Calculated properties

At the MS2 level, WReS2Te2 (P-6m2) (remark: doubtful: it includes the strain energy of another functional's geometry) shows a formation enthalpy of -0.27 eV/atom. Experiment gives SiO2 (Cc) a formation enthalpy of -907.4 kJ/mol (298.15 K, assessed thermochemical data). According to MACE-MPA-0 (machine-learned potential), SiO2 (Cc) has a formation enthalpy of -2.98 eV/atom. At the GGA-PBE level, ordered Ge0.125Si0.875 (P-43m) (remark: doubtful: it includes the strain energy of another functional's geometry) shows a formation enthalpy of 0.01 eV/atom. According to LDA, ordered Ta0.5Nb0.5Ru (P4/mmm) (remark: doubtful: it includes the strain energy of another functional's geometry) has a formation enthalpy of -0.23 eV/atom.